PBE predicts that HfZr3O8 (Amm2) (-1% biaxial strain in the (001) plane) has a longest Hf–X distance (X = first-shell neighbor) of 2.057 Å and an ε_⊥ (normal to the (001) plane) of 0.450 %.

r²SCAN gives BiScO3 (R-3c) an atomic volume of 13.1 Å^3/atom. Experiment gives BiScO3 (C2) a volume of 13.73 Å³/atom (diffraction).